GGA-PBE predicts that cubic SnSe [Fm-3m] (lattice fixed to that of PbSe) has a bulk modulus B of 34 GPa. As measured, unstrained SnSe (alpha-SnSe, GeS type, orthorhombic Pnma) has a bulk modulus of 31.1 GPa (synchrotron powder XRD in DAC).

r²SCAN gives orthorhombic BaPbSn<sub>2</sub>O<sub>6</sub> [Pmm2] (remark: doubtful: it includes the strain energy of another functional's geometry) an E<sub>form</sub> of -2.03 eV atom⁻¹.

GGA-PBEsol gives CaF2-type NiSi<sub>2</sub> (+3.6% strain along the [001] axis, no transverse cell relaxation) a lowest zone-center optical phonon frequency (negative if imaginary) of 286.2 cm⁻¹.

GGA-PBEsol predicts that rhombohedral ordered Hf<sub>0.6</sub>Ti<sub>0.4</sub>N [R-3m] ([0001] axis strained uniaxially by -1%) has a mean density of states in a window of roughly ±0.2 eV centred on E<sub>F</sub> of 0.371 states/eV per atom, a strain energy of 1.240 meV atom⁻¹ and a σ (uniaxial, tension positive) of -3.616 GPa.

LDA gives trigonal ordered InP<sub>0.5</sub>Sb<sub>0.5</sub> [P3m1] (pressure: 2 GPa) a volume strain ε<sub>V</sub> of -3.283 %.

GGA-PBE gives orthorhombic Ta<sub>2</sub>O<sub>5</sub> [Pmmn] ([010] axis strained uniaxially by -0.75%) a distance from O to its farthest first-shell neighbor of 2.206 Å and a mean transverse normal strain of 0.257 %.

GFN1-xTB (tight binding) gives orthorhombic Ga<sub>2</sub>AlAs<sub>3</sub> [Imm2] ((001) biaxial strain, ε = +4.5%) a lowest zone-center optical phonon frequency (negative if imaginary) of 66.23 cm⁻¹.

SevenNet-0 (machine-learned potential) predicts that orthorhombic Ga<sub>4</sub>As<sub>3</sub>Bi [Pmm2] has a volume per atom of 25.8 Å³/atom.

r2SCAN+rVV10 predicts that trigonal Ti<sub>3</sub>ZrNb<sub>2</sub>N<sub>6</sub> [P3m1] (lattice fixed to that of Hf<sub>3</sub>ZrNb<sub>2</sub>N<sub>6</sub>) has a mean density of states in a window of roughly ±0.4 eV centred on E<sub>F</sub> of 0.455 states/eV per atom.

PBE+D3(BJ) gives rhombohedral Sb<sub>2</sub>Se<sub>2</sub>Te [R3m] ((0001) biaxial strain, ε = -1.5%) a strain energy of 3.487 meV atom⁻¹ and a ⟨σ<sub>∥</sub>⟩ (tension positive) of -1.341 GPa.

PBEsol+D3(BJ) gives rhombohedral ordered In<sub>0.5</sub>Ga<sub>0.5</sub>Se [R3m] a lowest zone-center optical phonon frequency (negative if imaginary) of 45.36 cm⁻¹.

GGA-PBEsol predicts that monoclinic CuInF<sub>4</sub> [C2/m] has a distance from In to its farthest first-shell neighbor of 2.149 Å.

GGA-PBE gives AlInN2 [P4/mmm] a mass per unit volume of 6.387 g/cc, a ⟨d<sub>NN</sub>⟩ of 2.225 Å, a cell length a of 3.150 Å, a c-axis length of 4.451 Å and an Al-site bond length averaged over the 6 nearest neighbours of 2.226 Å.

PET-OMAD-S (machine-learned potential) predicts that orthorhombic ZnSiN<sub>2</sub> [Pna2<sub>1</sub>] ([010] axis strained uniaxially by +3%) has a volume per atom of 10.4 Å³/atom.

HSE06@PBE gives monoclinic InGa<sub>2</sub>Al<sub>3</sub>N<sub>6</sub> [Cm] (sheared by +6.75% between the [010] and [100] axes) a calculated band gap E<sub>g</sub> of 3.09 eV.

vdW-DF-cx gives WPBr [P-6m2] a mean density of states in a window of roughly ±0.2 eV centred on E<sub>F</sub> of 0.818 states/eV per atom.

CHGNet 0.3.0 (machine-learned potential) predicts that monoclinic ordered Hf<sub>0.25</sub>Zr<sub>0.75</sub>O<sub>2</sub> [C2/m] has a volume per atom of 13.2 Å³/atom.

PW91 predicts that rhombohedral ordered Si<sub>0.5</sub>Ge<sub>0.5</sub> [R-3m] ((0001) biaxial strain, ε = +0.75%) (remark: doubtful: the gap is so narrow that the bands may be inverted) has a directionally averaged hole effective mass (harmonic mean) of 0.072 m_0.

GGA-PBE gives rhombohedral LaBiAl<sub>2</sub>O<sub>6</sub> [R32] ((0001) biaxial strain, ε = -3%) a calculated min. direct gap of 2.974 eV.

rSCAN predicts that tetragonal SrAl<sub>2</sub>TiO<sub>6</sub> [P4/mmm] has a directionally averaged hole effective mass (harmonic mean) of 0.666 m_0.

HSE06@PBE gives orthorhombic ordered Sn<sub>0.75</sub>Si<sub>0.25</sub>O<sub>2</sub> [Pmmm] a calculated min. direct gap of 2.955 eV.

r²SCAN gives tetragonal Sr<sub>2</sub>TiCrO<sub>6</sub> [P4/mmm] a magnetic moment per atom of 0.20 Bohr magnetons per atom.

GGA-PBE predicts that CsCl-type IrAl (remark: doubtful) has a mean density of states in a window of roughly ±0.2 eV centred on E<sub>F</sub> of 0.286 states/eV per atom.

r²SCAN gives cubic perovskite BaTiO<sub>3</sub> ((001) biaxial strain, ε = -4.5%) a calculated min. direct gap of 2.235 eV. In experiments on unstrained BaTiO3 (Pm-3m), the band gap is 3.41 eV (thermal gap from high-temperature equilibrium conductivity (above 600 C), conductivity minimum vs PO2).

GGA-PBEsol gives hexagonal NaZn<sub>2</sub> [P6/mmm] (pressure: 8 GPa) a mean density of states in a window of roughly ±0.2 eV centred on E<sub>F</sub> of 0.268 states/eV per atom.

PET-OMat-S (machine-learned potential) gives tetragonal Nb<sub>2</sub>MnFe [P4/mmm] (remark: without LO-TO splitting) a maximum zone-center phonon frequency (no LO-TO splitting) of 261 cm⁻¹.

SevenNet-l3i5 (machine-learned potential) predicts that Co2PdNi2 [R-3m] has a volume per atom of 11.8 Å³/atom.

rev-vdW-DF2 predicts that monoclinic NiP<sub>2</sub>GeSe<sub>6</sub> [C2] (lattice fixed to that of NiP<sub>2</sub>SnSe<sub>6</sub>) has a calculated band gap E<sub>g</sub> of 0.00 eV.

LDA predicts that trigonal Mn<sub>2</sub>PBr [P3m1] (remark: doubtful: the cell isn't fully relaxed) has an electronic density of states at the Fermi level N(E<sub>F</sub>) of 0.885 states/eV per atom, an average Fermi velocity of 1.369 10⁵ m/s, a spin polarisation in the vicinity of the Fermi level of 65.55 % and a maximum atom-resolved spin moment of 0.809 μ_B.

Tersoff (force field) gives GeSi9 [R3m] (+2% uniaxial strain along [1-100]) a strain energy of 3.528 meV atom⁻¹ and a σ (uniaxial, tension positive) of 2.802 GPa.

PET-OMAD-S (machine-learned potential) gives a sheet of Bi an average in-plane Young's modulus of the sheet of 30.97 N/m.

GGA-PBE gives tetragonal HfTaC<sub>2</sub> [P4/mmm] an E<sub>form</sub> of -0.84 eV atom⁻¹.